{"formula": "ordered TiRhAs0.25P0.75", "sg": "P-43m, No. 215", "xc": "HSE06 hybrid DFT", "V/N [Å^3/atom]": 15.7}
{"formula": "AlB2-type vanadium diboride", "sg": "P6/mmm, No. 191", "xc": "DFT (PBEsol)", "V/N [Å^3/atom]": 7.7, "experimental value": "volume 7.82 Å³/atom (diffraction)"}
{"formula": "ordered Ti2Mo0.5W0.5P2", "sg": "P4/m, No. 83", "xc": "r²SCAN-L", "V/N [Å^3/atom]": 14.2}
{"formula": "YZrCo2", "sg": "P4/mmm, No. 123", "xc": "PET-OMat-S (machine-learned potential)", "V/N [Å^3/atom]": 17.5}
{"formula": "In2Ga3As4Sb", "sg": "I-4m2", "xc": "DFT (PBEsol)", "V/N [Å^3/atom]": 26.0}
{"formula": "Ba2CuAsO", "sg": "P2_1/m, No. 11", "xc": "SOGGA11", "V/N [Å^3/atom]": 25.8}
{"formula": "TiV5Ag8", "sg": "Amm2", "xc": "r2SCAN meta-GGA", "remark": "doubtful", "V/N [Å^3/atom]": 16.6}
{"formula": "copper germanium telluride", "sg": "Cm, No. 8", "xc": "DFT (PBEsol)", "V/N [Å^3/atom]": 26.2}
{"formula": "Ce4TeSe3Cl4", "sg": "I4mm, No. 107", "xc": "DFT (PBEsol)", "V/N [Å^3/atom]": 24.1}
{"formula": "hexagonal ScRuSi", "xc": "r2SCAN meta-GGA", "V/N [Å^3/atom]": 15.4}
{"formula": "ordered Ga0.125Al0.875Sb0.875As0.125", "sg": "Pmm2, No. 25", "xc": "r2SCAN meta-GGA", "V/N [Å^3/atom]": 28.6}
{"formula": "Sc7Ge2Te2", "sg": "Imm2, No. 44", "xc": "DFT (PBEsol)", "V/N [Å^3/atom]": 21.7}
{"formula": "Ta8AgAu3", "sg": "P1", "xc": "r2SCAN meta-GGA", "V/N [Å^3/atom]": 17.8}
{"formula": "Nb2SbO7F", "sg": "Cmmm, No. 65", "xc": "r2SCAN meta-GGA", "V/N [Å^3/atom]": 12.0}
{"formula": "Ca3Cu4Ga4", "sg": "I-43m", "xc": "MACE-MPA-0 (machine-learned potential)", "V/N [Å^3/atom]": 19.6}
{"formula": "ZrBr2I2", "sg": "C2/c, No. 15", "xc": "rev-vdW-DF2", "V/N [Å^3/atom]": 36.4}
{"formula": "SrRuSi2", "sg": "P2_1/m, No. 11", "xc": "DFT (PBEsol)", "V/N [Å^3/atom]": 18.9}
{"formula": "ordered PbS0.2Te0.6Se0.2", "sg": "Imm2, No. 44", "xc": "SevenNet-l3i5 (machine-learned potential)", "V/N [Å^3/atom]": 32.6}
{"formula": "Y2Pd3AuZn10", "sg": "Cm", "xc": "DFT (PBEsol)", "V/N [Å^3/atom]": 16.7}
{"formula": "RuCo2GeSi2", "sg": "P4mm, No. 99", "xc": "DFT (PBEsol)", "V/N [Å^3/atom]": 11.6}
{"formula": "ZrTiAg", "sg": "Cm, No. 8", "xc": "EAM (force field)", "V/N [Å^3/atom]": 19.6}
{"formula": "vanadium(III) oxychloride", "sg": "Pmmn, No. 59", "xc": "rev-vdW-DF2", "V/N [Å^3/atom]": 16.2, "experimental value": "volume 16.44 Å³/atom (diffraction)"}
{"formula": "Pd3Au2SnAs2", "sg": "Cm, No. 8", "xc": "DFT (PBEsol)", "V/N [Å^3/atom]": 17.4}
{"formula": "MgRu2Al3", "sg": "P4/mmm, No. 123", "xc": "r2SCAN meta-GGA", "V/N [Å^3/atom]": 14.7}
{"formula": "HfTi2Si2", "sg": "P4/mbm, No. 127", "xc": "PET-OMat-S (machine-learned potential)", "V/N [Å^3/atom]": 16.2}
{"formula": "Ba2La6Te3S5", "sg": "Imm2", "xc": "SevenNet-l3i5 (machine-learned potential)", "V/N [Å^3/atom]": 30.7}
{"formula": "gamma-CuI", "sg": "F-43m", "xc": "DFT (PBEsol)", "V/N [Å^3/atom]": 26.1, "experimental value": "volume 29.08 Å³/atom (diffraction)"}
{"formula": "Rb2BaCd2Se4", "sg": "C2/m, No. 12", "xc": "DFT (PBEsol)", "V/N [Å^3/atom]": 32.7}
{"formula": "BaSr8Ca4", "sg": "I4/m, No. 87", "xc": "SevenNet-l3i5 (machine-learned potential)", "V/N [Å^3/atom]": 51.1}
{"formula": "CuAuAg7", "sg": "P312, No. 149", "xc": "HSE06 hybrid DFT", "V/N [Å^3/atom]": 17.1}
{"formula": "ordered Pt3Si0.75Ge0.25", "sg": "P-42m, No. 111", "xc": "HSE12s", "V/N [Å^3/atom]": 14.6}
{"formula": "Sc4Cu3AgO8", "sg": "Imm2, No. 44", "xc": "SevenNet-0 (machine-learned potential)", "V/N [Å^3/atom]": 13.3}